Computed values

monoclinic NaSmP₂S₆ (P2₁/c) by optB88-vdW -> ΔHf -1.00 eV/atom
tellurantimony (Sb₂Te₃) by HSEsol -> ε(0) 186.0 [experiment: static permittivity = 36.5 (along c)]
L12 YPt₃ (Pm-3m) by B3LYP -> volume 18.0 Å^3/atom [experiment: volume = 16.84 Å³/atom (diffraction)]
C15 YFe2 (Fd-3m) by revPBE -> lattice parameter a 7.352 Å [experiment: a = 7.356 Å (MgCu2 type)]
tetragonal Cs₂Hg₆S₇ (cesium mercury sulfide) (P4₂nm) by revPBE -> volume 30.8 Å^3/atom [experiment: volume = 27.62 Å³/atom (215 K, diffraction)]
stibnite Sb₂S₃ by DFT (r2SCAN) -> volume 26.0 Å^3/atom [experiment: volume = 24.36 Å³/atom (diffraction)]
CsCl-type YRh by PBE0 -> lattice parameter a 3.410 Å [experiment: a = 3.407 Å (diffraction)]
cubic Cd₄As₂I₃ (Pa-3) by DFT (PBEsol) -> volume 30.2 Å^3/atom [experiment: volume = 30.46 Å³/atom (diffraction)]
red lead (Pb₃O₄) by DFT (PBE) -> ΔHf -1.01 eV/atom [experiment: formation enthalpy = -734.7 kJ/mol (tetragonal, 298 K)]
monoclinic K₃CdB₅O₁₀ (P2₁/c) by DFT (PBEsol) (remark: it relaxed far from the starting structure) -> lattice parameter a 7.561 Å, b 19.304 Å, unit-cell parameter c 8.430 Å, β angle 118.49 °
monoclinic CsSbS₂ (P2₁/c) by hybrid DFT (HSE06) -> calculated bandgap 2.62 eV
perovskite YFeO₃ by r2SCAN+rVV10 -> crystal cohesive energy 6.44 eV/atom
Nd2Zr2O7 (Fd-3m) by BEEF-vdW -> lattice parameter a 10.796 Å [experiment: a = 10.651 Å (cubic pyrochlore, 300 K, powder XRD)]
orthorhombic SrPbO₃, r2SCAN-optimized structure by hybrid DFT (HSE06) -> calculated bandgap 1.38 eV [experiment: band gap = 1.76 eV (optical)]
trigonal SrMn₂As₂ (strontium manganese arsenide) (P-3m1) by rev-vdW-DF2 -> ΔHf -0.57 eV/atom
monoclinic B₄C (Cm), r2SCAN-optimized structure by LC-ωPBE -> calculated minimum direct energy gap 8.78 eV [experiment: B4C (R-3m): band gap = 2.09 eV (optical measurements)]
monoclinic NaLiHSiB₃O₈ (P2₁/c) by vdW-DF-cx -> bulk modulus 55 GPa
orthorhombic KGaSnSe₄ (potassium gallium tin selenide) (I222) by hybrid DFT (HSE06) -> volume 33.1 Å^3/atom
tetragonal Ca₂ZnSi₂O₇ (P-42₁m) by B3LYP -> ΔHf -3.00 eV/atom
hexagonal Ce-Ni-Al compound CeNi₂Al₃ (P6/mmm) by r2SCAN+rVV10 -> crystal cohesive energy 4.83 eV/atom
brucite Mg(OH)₂ by r2SCAN0 -> ΔHf -1.90 eV/atom [experiment: formation enthalpy = -924.5 kJ/mol (brucite, 298 K, calorimetry)]
rock-salt EuTe (Fm-3m) by PBE0 -> shear modulus of a randomly oriented polycrystal 23.0 GPa, effective isotropic Young modulus Y 56.6 GPa, ν_iso 0.229, elastic constant C11 85.7 GPa, elastic constant C12 9.4 GPa, elastic constant C13 9.4 GPa [experiment: C11 = 93.6 GPa (single crystal, 77.6 K, ultrasonic velocities), C12 = 6.7 GPa (single crystal, 77.6 K, ultrasonic velocities)]
perovskite KMgF3 (Pm-3m) by r2SCAN0 -> volume 12.4 Å^3/atom [experiment: volume = 12.70 Å³/atom (diffraction)]
bcc K by r2SCAN+rVV10 -> volume 74.7 Å^3/atom [experiment: volume = 72.23 Å³/atom (78 K, diffraction)]